Simulation summary

post-perovskite MgGeO3, Te_Ge center, sublattice concentration 1/6 / HSE / calculated largest gap near EF: 2.869 eV / calculated ε(lowest unoccupied) − ε(highest occupied): 2.869 eV [lab value: undoped MgGeO3 (Pbca): optical gap 5.68 eV (polycrystal, 295 K, diffuse reflectance)]
H6NC2OCl [P21/m], Si substituting for N, 1 in 4 / r²SCAN+D3(BJ) / total spin magnetic moment of the cell: 1 μ_B / largest local spin magnetic moment μ_spin: 0.244 μ_B
RhCu2In [I-4m2] / r²SCAN / density of states within about 0.2 eV of the Fermi energy: 0.324 states/eV per atom / mean Fermi speed: 7.887 10⁵ m/s
ZrFeRhGa [F-43m] / GGA-PBEsol / calculated Eg: 0.00 eV